Calculated properties

Within PBEsol, the (11-20) surface of TiNbN2 (space group P-6m2) (4.4 Å film) is found to have a DOS within ~0.2 eV of EF of 0.578 states/eV per atom.

The (11-20) surface of ScCuS2 (space group P3m1) (7.4 Å film) was studied in PBE, where its IP equals 5.0 eV.

tetragonal ordered Si0.5Ge2.5N4 (space group I-4) was studied in MACE-MPA-0 (machine-learned potential), where its V/N equals 11 Å3/atom.

PdSeS (space group Pca21) was studied in rev-vdW-DF2 (remark: doubtful), where its b equals 7.393 Å.

Within PBE, a neutral Zr vacancy in A15 Zr3Au (space group Pm-3n) (32-atom cell) is found to have an average outward relaxation of the first-neighbor shell around the defect of -0.040 Å and a displacement d_max of the most displaced host atom of 0.366 Å.

tetragonal ordered In0.8Al0.2P (space group I-4) was studied in HSE06@PBE, where its calculated VBM–CBM gap equals 1.6 eV. In the lab, In0.8Al0.2P (P63mc) shows a band gap of 1.8 eV (nanostructure, 300 K, broad cathodoluminescence peak assigned to the shell).

rhombohedral TiAl2GaO6 (space group R3) was studied in r2SCAN (remark: doubtful), where its DOS within ~0.4 eV of EF equals 0.272 states/eV per atom and its spin polarisation near the Fermi level equals 99.98 %.

Within PBE, the (10-10) surface plane of hexagonal GaSe (space group P63/mmc) (9.8 Å film) is found to have a work function of 4.8 eV. In experiments on GaSe (P-6m2), the work function is 5.2 eV (ultraviolet photoemission in ultrahigh vacuum).

Within PBE, tetragonal SrAg2O2 (space group I41/amd) is found to have an orientationally averaged effective hole mass (harmonic average) of 0.507 m_0.

Within r2SCAN, the (001) surface plane of epsilon-FeSi (6.6 Å film) (remark: doubtful) is found to have a work function of 4.5 eV.

orthorhombic TiTaSi4 (space group Amm2) was studied in BLYP (remark: doubtful: it includes the strain energy of another functional's geometry), where its E_f equals -0.1 eV/atom.

Within r2SCAN, hexagonal ThRhAl (space group P-62m) is found to have an a of 7.163 Å, a c lattice constant of 4.158 Å, a density of 9.759 g/cm3, an average nearest-neighbour interatomic distance of 2.801 Å and an average bond length from Al to its 6 closest atoms of 2.766 Å. When it is measured, a = 7.183, c = 4.12 Å.

Within PBEsol, orthorhombic BaSc2HfO6 (space group Pmc21) is found to have an orientationally averaged effective hole mass (harmonic average) of 1.524 m_0.

Ta4InTe4Se4 (space group F-43m) was studied in PET-OMAD-S (machine-learned potential), where its V/N equals 26 Å3/atom.

The (001) surface of Ta2TiC3 (space group Immm) (18.8 Å film) was studied in LDA, where its DOS within ~0.2 eV of EF equals 0.346 states/eV per atom.

Within PBEsol, the (0001) surface plane of hexagonal Lu (space group P63/mmc) (16.4 Å film) (remark: doubtful: it includes the strain energy of another functional's geometry) is found to have an E_surf of 1.3 J/m2.